{"compound": "tetragonal TiNi₃", "space_group": "I4/mmm", "method": "PBEsol+DMFT", "calculated band gap [eV]": 0.0}
{"compound": "BiCrCl6", "space_group": "C2", "system": "spins 120° spiral", "method": "rVV10", "calculated band gap [eV]": 1.8}
{"compound": "Ru6Pd5Ni", "space_group": "Immm", "method": "mBEEF", "calculated band gap [eV]": 0.0}
{"compound": "trigonal Nb₃CoNi₂Si₃", "space_group": "P3m1", "system": "(0001) in-plane biaxial strain of +0.5%", "method": "PBEsol", "calculated band gap [eV]": 0.0}
{"compound": "orthorhombic Ag₂SiO₃", "space_group": "P2₁2₁2₁", "system": "(001)-plane biaxial strain: +1.5%, cell clamped out of plane", "method": "B3LYP", "calculated band gap [eV]": 2.4}
{"compound": "AgYS2O8", "space_group": "C2/m", "system": "on the lattice of AgInS2O8", "method": "r²SCAN", "calculated band gap [eV]": 4.1}
{"compound": "cubic Sr₂Au₆In", "space_group": "Fm-3m", "method": "SCAN", "calculated band gap [eV]": 0.0}
{"compound": "V10NbW", "space_group": "C2/m", "system": "C2/m order", "method": "BEEF-vdW", "calculated band gap [eV]": 0.0}
{"compound": "orthorhombic W₂Co₃PtNi₂", "space_group": "Pmm2", "system": "ε_[001] = +0.75%, uniaxial", "method": "r²SCAN", "calculated band gap [eV]": 0.0}
{"compound": "orthorhombic Ti₃ZrC₃", "space_group": "Cmcm", "system": "constrained to the Ti₃VC₃ lattice", "method": "HISS", "calculated band gap [eV]": 0.0}
{"compound": "SrZn2Sb2", "space_group": "P-3m1", "method": "r²SCAN", "calculated band gap [eV]": 0.0, "measured": "band gap = 0.27 eV (polycrystal, thermal gap from the Seebeck maximum)"}
{"compound": "C6H2Cl2O4", "space_group": "P21/c", "method": "DD-r²SCANH", "calculated band gap [eV]": 3.4}
{"compound": "orthorhombic GaSCl", "space_group": "Amm2", "system": "(001) in-plane biaxial strain of +0.75%", "method": "HSE12", "calculated band gap [eV]": 4.2}
{"compound": "Hg4Cd3Se2Te5", "space_group": "R3m", "system": "on the lattice of Hg4Zn3Se2Te5", "method": "HSE06", "calculated band gap [eV]": 0.2}
{"compound": "monoclinic ZrTiSe₄", "space_group": "P2/m", "system": "ε_[010] = -3%, uniaxial", "method": "r²SCAN", "calculated band gap [eV]": 0.0}
{"compound": "tetragonal BaLaSe₂F", "space_group": "P4/nmm", "method": "MN15", "calculated band gap [eV]": 2.3}
{"compound": "triclinic C₁₆H₁₂N₈Te₂", "space_group": "P-1", "method": "PBE0+SOC", "calculated band gap [eV]": 3.4}
{"compound": "cubic Ba₂UNiO₆", "space_group": "Fm-3m", "method": "r²SCAN", "calculated band gap [eV]": 1.4}
{"compound": "tetragonal CaPtSb₂", "space_group": "P4/nmm", "method": "HSE06", "calculated band gap [eV]": 0.0}
{"compound": "tetragonal HgI", "space_group": "I4/mmm", "system": "pressurized to 0.5 GPa", "method": "r²SCAN+D3(BJ)", "calculated band gap [eV]": 1.6, "measured": "HgI (I4/mmm): band gap = 2.37 eV (at 300 K, by optical absorption, on a single crystal)"}
{"compound": "SrCaZnP2", "space_group": "Cmc21", "system": "-3% biaxial strain in the (001) plane", "method": "HSE06", "calculated band gap [eV]": 1.6}
{"compound": "tetragonal Ba₃SrMg₄", "space_group": "P4/mmm", "system": "ε_[001] = +3%, uniaxial", "method": "PBEsol", "calculated band gap [eV]": 0.0}
{"compound": "C4H20B4Cl2N2O6", "space_group": "P-1", "system": "+1.6% uniaxial strain along [010]", "method": "GW (G0W0@r²SCAN)", "calculated band gap [eV]": 7.2}
{"compound": "CsAgAu2Se2", "space_group": "C2/m", "system": "-1.6% biaxial strain in the (001) plane", "method": "HSE06", "calculated band gap [eV]": 2.5}